First-principles data

| formula | space group | case | theory | remark | electron effective mass [m_e] | expt. |
|---|---|---|---|---|---|---|
| MgZn2O3 | Cmc21, no. 36 | [010]–[100] shear strain: +4.5% | LDA+U | - | 0.27 | - |
| ordered Mg0.5Zn0.5Te | P-4m2, no. 115 | ε_biax = +0.8% in the (110) plane | PBE+D3(BJ) | - | 0.12 | - |
| Ca2TiMnO6 | Fm-3m, no. 225 | - | PBEsol | not the ground state | 0.51 | - |
| ZnSn3O4 | P4mm, no. 99 | - | rev-vdW-DF2 | - | 0.57 | - |
| Li2TaNbO6 | C2, no. 5 | - | PBEsol | doubtful | 4.00 | - |
| Ga4P2AsSb | I-4, no. 82 | +1.6% (110) biaxial strain, out-of-plane dimension fixed | PBEsol | - | 0.04 | - |
| lead monosulfide (PbS) | - | isolated sheet | GLLB-SC | - | 0.18 | - |
| wurtzite zinc monoxide | P63mc, no. 186 | uniaxial ε_[1-100] = +2%, ε⊥ = 0 | PW91 | - | 0.15 | unstrained ZnO (hexagonal (C6v), P63mc): electron mass 0.28 m_e (single crystal) |
| BaSrTiZrO6 | F-43m, no. 216 | ε_biax = -0.8% in the (001) plane | PBEsol | - | 0.58 | - |
| ScInAl2N4 | I-4 | - | PBEsol | - | 0.31 | - |
| CuAu-ordered In0.5Ga0.5P | - | - | r²SCAN | - | 0.11 | In0.5Ga0.5P (alloy, F-43m): electron mass 0.092 m_e (film, optically detected cyclotron resonance) |
| ordered AlSb0.5As0.5 | Pmn21, no. 31 | - | r²SCAN | - | 0.35 | - |